## B2 CoGa (Pm-3m), Ge substituting for Co, 1 in 16
r2SCAN results
a: 2.884 angstrom
mean dopant–neighbour distance over the 8 closest atoms: 2.635 angstrom

## ilmenite-type magnesium metagermanate, germanium-site phosphorus, 1 of 14 replaced
r2SCAN results
a: 4.948 angstrom
length of lattice vector c: 13.76 angstrom
mean dopant–neighbour distance over the 6 closest atoms: 1.743 angstrom
change in cell volume per atom: 0.325 %

## Y4Co3Ga (Pmm2)
PBEsol results
a: 3.965 angstrom
unit cell dimension b: 4.016 angstrom
length of lattice vector c: 10.19 angstrom
theoretical density: 6.160 g/cm³
average distance from each atom to its closest neighbor: 2.592 angstrom
average distance d_avg from Co to the 2 nearest atoms: 2.306 angstrom

## scandium aluminate perovskite (Pnma, orthorhombic), scandium-site strontium, 1 of 8 replaced
r2SCAN results
a: 5.254 angstrom
unit cell dimension b: 7.265 angstrom
length of lattice vector c: 4.987 angstrom
mean dopant–neighbour distance over the 8 closest atoms: 2.460 angstrom
change in cell volume per atom: 2.542 %

## Mg15Y (P-6m2, hexagonal)
r2SCAN results
a: 6.492 angstrom
length of lattice vector c: 10.28 angstrom

## BaAuSn (Cmcm, orthorhombic)
PBEsol results
a: 4.699 angstrom
length of lattice vector c: 9.724 angstrom
theoretical density: 8.142 g/cm³
average distance from each atom to its closest neighbor: 3.010 angstrom
average distance d_avg from Ba to the 12 nearest atoms: 3.636 angstrom

## Ti2NbGe2 (P4/mbm, tetragonal)
r2SCAN results
a: 6.817 angstrom
length of lattice vector c: 3.476 angstrom

## titanium orthosilicate (Pmmm, orthorhombic)
r2SCAN results
a: 2.803 angstrom
unit cell dimension b: 6.254 angstrom
length of lattice vector c: 6.289 angstrom
theoretical density: 4.217 g/cm³
average distance from each atom to its closest neighbor: 1.834 angstrom
average distance d_avg from Ti to the 6 nearest atoms: 1.917 angstrom

## LaNi2In (Pmma, orthorhombic)
r2SCAN results
a: 5.270 angstrom
unit cell dimension b: 4.104 angstrom
length of lattice vector c: 7.162 angstrom

## BiSb5Te9 (P3m1, trigonal), bismuth-site tin, 1 of 4 replaced
r2SCAN+D3(BJ) results
a: 4.286 angstrom
length of lattice vector c: 30.97 angstrom
mean dopant–neighbour distance over the 6 closest atoms: 3.102 angstrom
change in cell volume per atom: -0.807 %

## Sn2GeTe4 (P-1, triclinic)
r2SCAN results
a: 4.187 angstrom
unit cell dimension b: 7.385 angstrom
length of lattice vector c: 8.278 angstrom

## Ga4PAs2Sb (P3m1, trigonal), antimony-site tellurium (site 1 of 2), 1 of 6 replaced
r2SCAN results
a: 4.049 angstrom
length of lattice vector c: 26.72 angstrom
mean dopant–neighbour distance over the 4 closest atoms: 2.681 angstrom
change in cell volume per atom: 0.644 %

## SrTa4O11 (P6_322, hexagonal), tantalum-site yttrium (site 1 of 2), 1 of 8 replaced
r2SCAN results
a: 6.422 angstrom
length of lattice vector c: 12.47 angstrom
mean dopant–neighbour distance over the 6 closest atoms: 2.267 angstrom
change in cell volume per atom: 6.083 %

## In5As2Sb3 (Cm, monoclinic)
r2SCAN results
a: 7.807 angstrom
unit cell dimension b: 22.54 angstrom
length of lattice vector c: 4.514 angstrom

## D022 NbPd3 (I4/mmm), Sn substituting for Pd (site 1 of 2), 1 in 27
r2SCAN results
a: 3.920 angstrom
length of lattice vector c: 8.038 angstrom
mean dopant–neighbour distance over the 12 closest atoms: 2.854 angstrom
change in cell volume per atom: 1.147 %

## half-Heusler TiPtGe (F-43m), Bi substituting for Pt, 12.5% Bi
r2SCAN results
a: 6.063 angstrom
mean dopant–neighbour distance over the 8 closest atoms: 2.895 angstrom
change in cell volume per atom: 5.978 %

## stannite-type Cu2HgSiTe4, tellurium-site selenium, 1 of 16 replaced
r2SCAN results
a: 6.134 angstrom
length of lattice vector c: 11.76 angstrom
mean dopant–neighbour distance over the 4 closest atoms: 2.510 angstrom
change in cell volume per atom: -1.263 %

## iron tetraboride (P6_3/mmc, hexagonal)
r2SCAN results
a: 2.868 angstrom
length of lattice vector c: 10.05 angstrom
theoretical density: 4.598 g/cm³
average distance from each atom to its closest neighbor: 1.766 angstrom
minimum interatomic distance: 1.689 angstrom

## fluorite-type PtSn2, tin-site antimony, 1 of 16 replaced
r2SCAN results
a: 6.491 angstrom
mean dopant–neighbour distance over the 4 closest atoms: 2.832 angstrom
change in cell volume per atom: 0.309 %

## Mg2CdZnSe4 (Cm)
HSE06 results
a: 7.258 angstrom
unit cell dimension b: 4.190 angstrom
length of lattice vector c: 13.96 angstrom
theoretical density: 4.307 g/cm³
average distance from each atom to its closest neighbor: 2.545 angstrom
average distance d_avg from Cd to the 4 nearest atoms: 2.633 angstrom

## A15 Zr3Au
r2SCAN results
a: 5.510 angstrom
observed: a = 5.482 Å (A15)

## YAg4Al8 (C2/m, monoclinic)
r2SCAN results
a: 10.60 angstrom
unit cell dimension b: 9.088 angstrom
length of lattice vector c: 5.454 angstrom

## CaV2O5 (Pmmn, orthorhombic), calcium-site antimony, 1 of 4 replaced
PBEsol results
a: 3.575 angstrom
unit cell dimension b: 11.27 angstrom
length of lattice vector c: 4.857 angstrom
mean dopant–neighbour distance over the 8 closest atoms: 2.442 angstrom
change in cell volume per atom: -0.014 %

## layered LiRhO2 (R-3m)
r2SCAN results
a: 3.040 angstrom
length of lattice vector c: 14.09 angstrom
theoretical density: 6.266 g/cm³
average distance from each atom to its closest neighbor: 2.087 angstrom
minimum interatomic distance: 2.061 angstrom
observed: a = 3.018, c = 14.2 Å (powder)